Calculated properties

| Formula | Space group | experiment | Theory | Volume [Å³/atom] |
|---|---|---|---|---|
| Pd1 Pr1 Sn1 | Pnma, no. 62 | volume = 23.26 Å³/atom (diffraction) | r2SCAN meta-GGA | 23.9 |